Compound, Space group, Functional, Volume [Å³ per atom], expt.
NiAs-type magnesium telluride, -, HSE, 27.4, MgTe (P63mc): volume 32.42 Å³/atom (diffraction)
BiCdO2I, P4/nmm, r2SCAN+rVV10, 21.1, -
Cs2NiO3, C2/m, r²SCAN, 24.6, -
Na3MgNbO5, P2/c, r²SCAN, 11.3, -